We ran r2SCAN meta-GGA on the (112) surface plane of C5N13Na9Sr in P4/mmm and found that its specific surface energy is 1.58 J m⁻².
We ran DFT (PBEsol) on niobium subnitride in I4_1/amd and found that its net magnetization is 0.00 μ_B/atom.
We ran DD-r2SCANH on beta-iron disilicide and found that its Eg^dir − Eg (DD-r2SCANH) is 0.07 eV.
We ran r2SCAN+rVV10 on STeZn2 in Cm and found that its bulk modulus B is 64 GPa.
We ran HSE06 hybrid DFT on Ag2O10PTi2V in C2 and found that its theoretical Eg^dir is 2.92 eV.
We ran r2SCANh on Cu4B9Se9 in P-1 and found that its theoretical Eg is 1.89 eV.
When BeSiB2P4 in I-4 is calculated with G₀W₀@r2SCAN, the theoretical spin-orbit-corrected G0W0 minimum direct gap is 1.93 eV and the theoretical difference between the direct and fundamental band gaps (G0W0+SOC) is 0.01 eV.
When Al2B2GeO12Sr2Ti in P-3 is calculated with HSE06 hybrid DFT, the theoretical Eg is 4.34 eV.
When Ag3As12KSi6Sn4 in R3m (temperature: 300, bands: hse06, carriers: holes, doping: 19) is calculated with AMSET without the carriers' screening of phonons (r2SCAN's bands fitted to HSE06's, with spin-orbit coupling), the Seebeck coefficient calculated with AMSET at 300 K and a hole concentration of 10¹⁹ cm⁻³ is 342 uV/K, the maximum p-type power factor at 300 K from AMSET is 21.8 μW/(cm K²), the doping-optimised p-type AMSET power factor along the most favourable axis at 300 K is 42.9 μW/(cm K²), the AMSET peak σS² along the most favorable axis divided by σS² along the least favorable axis at equal p-type doping and 300 K is 3.8 and the ZT_max (p-type, T = 300 K, κph assumed) is 0.51.
When O5Sn2Zn in Cmcm (wavelength: 355, thickness: 2000, diameter: 80, bias: 5, gap: HSE06, bands: semilocal, electron mobility: 20, permittivity: 40, shift: -0.38) is calculated with AMSET (on r2SCAN's bands) (remark: with an input set by hand), the μh (photodiode) is 7.1 cm²/Vs.
When Au2HgO4 in I4_1/a is calculated with r2SCAN+rVV10, the theoretical Eg is 1.07 eV.
We ran r2SCAN+rVV10 on Au3Ba2Bi3Sr4 in I4/mmm and found that its D_calc is 7.87 g/cm3, its signed distance to the hull of all other phases (positive above) is 36 meV atom⁻¹ and its cohesive energy is 3.58 eV/atom.
We ran r2SCAN meta-GGA on Bi2Te3-type diindium tritelluride in R-3m and found that its ratio of the second-largest to the largest principal plasma energy is 0.74, its flat-surface solar absorptance is 50 %, its −ε1/ε2 at 1064 nm is 0.00, its optical reflectance for 1064 nm light is 51 % and its reflectivity difference ΔR between polarisations at λ = 1064 nm is 7 points.
We ran r2SCAN meta-GGA on NaAlTe2 in C2/c and found that its net magnetization is 0.00 μ_B/atom.
We ran r2SCAN meta-GGA on the (101) surface of CdAlSiAs3 in P21 and found that its ionisation energy is 5.25 eV.
When CsAu3S2 in P-3m1 (temperature: 300) is calculated with r2SCAN meta-GGA, the maximum directional lattice thermal conductivity at 300 K from the Boltzmann transport equation with r2SCAN is 0.47 W m-1 K-1, the lattice contribution to the thermal conductivity at 300 K (directional average, single isotope per element, r2SCAN + BTE) is 0.39 W m-1 K-1, the relative weight of four-phonon processes in the scattering of heat-conducting phonons at 300 K (r2SCAN Boltzmann transport) is 40.0 %, the Λ at κ_cum/κL = 0.5 (r2SCAN phonon BTE, 300 K) is 3.0 nm, the lattice thermal conductivity κa at 300 K from r2SCAN BTE calculations is 0.47 W m-1 K-1 and the lattice thermal conductivity along the b axis at 300 K (BTE, r2SCAN) is 0.47 W m-1 K-1.
We ran r2SCAN+rVV10 on Ge13S3Te10 in R3 (temperature: 300) and found that its κL along c at 300 K (r2SCAN-BTE) is 0.86 W m-1 K-1.
When BaMgO6SnW in R3m is calculated with HSE06 hybrid DFT, the theoretical Eg is 3.11 eV.
We ran r2SCAN meta-GGA on stishovite (silicon dioxide) (temperature: 600) and found that its maximum directional lattice thermal conductivity at 600 K from the Boltzmann transport equation with r2SCAN is 50.95 W m-1 K-1, its lattice contribution to the thermal conductivity at 600 K (directional average, single isotope per element, r2SCAN + BTE) is 35.14 W m-1 K-1, its relative weight of four-phonon processes in the scattering of heat-conducting phonons at 600 K (r2SCAN Boltzmann transport) is 6.0 %, its Λ at κ_cum/κL = 0.5 (r2SCAN phonon BTE, 600 K) is 14.0 nm, its lattice thermal conductivity κa at 600 K from r2SCAN BTE calculations is 26.75 W m-1 K-1 and its lattice thermal conductivity along the b axis at 600 K (BTE, r2SCAN) is 26.75 W m-1 K-1.
We ran optB86b-vdW on Bi2Te3·4H2O in Cm and found that its theoretical Eg is 0.97 eV.
We ran r2SCAN meta-GGA on the (210) surface of Sc3ZnN in Pm-3m and found that its specific surface energy is 1.83 J m⁻².
When Mg2STe in I-42d is calculated with r2SCAN+rVV10, the maximum directional lattice thermal conductivity at 300 K from the Boltzmann transport equation with r2SCAN is 8.57 W m-1 K-1.
When Cs3O4RbSn in P2_1/c is calculated with HSE06 hybrid DFT, the theoretical Eg^dir is 3.93 eV and the theoretical SOC-corrected band gap is 3.93 eV.
We ran r2SCAN meta-GGA on BaInKMoO6 in F-43m and found that its net magnetization is 0.00 μ_B/atom.
When the (311) surface of Ba2MgIrO6 in Fm-3m is calculated with r2SCAN meta-GGA, the specific surface energy is 1.26 J m⁻².
We ran r2SCAN+U on B7IO13V3 in F-43c (temperature: 300) (remark: without scattering by spins) and found that its phonon thermal conductivity κph in the direction where it is highest, from the Boltzmann equation with r2SCAN+U at 300 K is 3.29 W m-1 K-1, its average κL at 300 K without isotope scattering (r2SCAN+U, phonon BTE) is 3.39 W m-1 K-1, its r2SCAN+U phonon thermal conductivity in the a direction at 300 K from Boltzmann transport theory is 3.29 W m-1 K-1, its lattice thermal conductivity along the b axis at 300 K (BTE, r2SCAN+U) is 3.29 W m-1 K-1 and its c-axis lattice thermal conductivity at 300 K from the Boltzmann transport equation with r2SCAN+U is 3.29 W m-1 K-1.
When the (10-12) surface plane of N2NbTa in P-6m2 is calculated with r2SCAN meta-GGA, the specific surface energy is 2.91 J m⁻².
We ran r2SCAN+rVV10, an upper bound on Ba2InSbSe5 in Cmc21 and found that its polar well depth is 100.5 meV atom⁻¹.
When N32TiZn16Zr15 in P3m1 is calculated with r2SCAN meta-GGA, the bulk modulus B is 192 GPa.
We ran r2SCAN meta-GGA on Li4NbO12Ta3 in R3 and found that its D_calc is 6.75 g/cm3, its signed distance to the hull of all other phases (positive above) is 1 meV atom⁻¹ and its cohesive energy is 6.44 eV/atom.
When Co3Mn7O11 in P1 is calculated with r2SCAN+U, the net magnetization is 0.10 μ_B/atom.
We ran r2SCAN+D4 on dehydroxylated pyrophyllite (Al2O11Si4) in P-1 and found that its volume is 12.8 A^3/atom. Experiment gives it a volume of 13.06 Å³/atom (diffraction).